| formula | symmetry | case | experimental value | method | remark | average electron effective mass [m_0] |
|---|---|---|---|---|---|---|
| wurtzite InP | No. 186 | - | InP (P63mc): electron mass = 0.078 m_e (nanostructure, along c, magneto-photoluminescence up to 29 T) | PBEsol | - | 0.05 |
| K2LiLuCl6 | R-3m | - | - | r2SCAN | - | 0.71 |
| Ge₄SSe₃ | No. 6 | - | - | rVV10 | doubtful | 0.29 |
| CdPtF₆ | No. 166 | - | - | GLLB-SC | doubtful | 1.76 |
| SiGeSeS3 | P1 | - | - | PBE | - | 0.88 |
| Mg₂CdZn₅O₈ | No. 8 | -0.5% (001) biaxial strain | - | PBEsol | - | 0.18 |
| NaCl-type RbI | - | - | electron mass = 0.72 m_e (polaron mass, low temperature, cyclotron resonance) | r2SCAN | - | 0.35 |
| In₂Ga₃AsN₄ | No. 1 | uniaxially strained by +1.6% along [001] | - | PBE | doubtful: the gap is so narrow that the bands may be inverted | 0.03 |
| GaAl₂PAs₂ | No. 156 | ε = +1.5% along [0001], all other strain components zero | - | PBE | - | 0.08 |
| Rb₂GeSe₃ | No. 12 | - | - | PBEsol | - | 0.94 |
| SnSi₄Ge₅ | No. 119 | +1.5% (001) biaxial strain | - | PBE | doubtful: the gap is so narrow that the bands may be inverted | 0.17 |
| calcium-ferrite-type CaCo₂O₄ | - | ε = +1% along [100], all other strain components zero | - | r2SCAN | - | 1.91 |
| TaVMoO₈ | No. 8 | - | - | PBEsol | - | 1.12 |
| Ga₄Se₃S | No. 156 | sheared by +1.2% between the [112̄0] and [0001] axes | - | LDA | - | 0.14 |
| In3AlP4 | Pm | - | - | r2SCAN | - | 0.14 |
| pyrite-type HAlO₂ | - | ε = +2.4% along [001], all other strain components zero | - | PBEsol | - | 0.36 |